First-principles data

With PBE, we obtain for KCr5S8 (potassium chromium sulfide) (C2/m) a volume of 18.2 Å³ per atom. When it is measured, the volume is 18.20 Å³/atom (diffraction).

Calculations on CoMn2F6 (cobalt manganese fluoride) (Immm) with r2SCAN+U yield a volumetric mass density of 4.69 g cm⁻³ and an E_hull (compound itself excluded from the hull) of 35 meV atom⁻¹.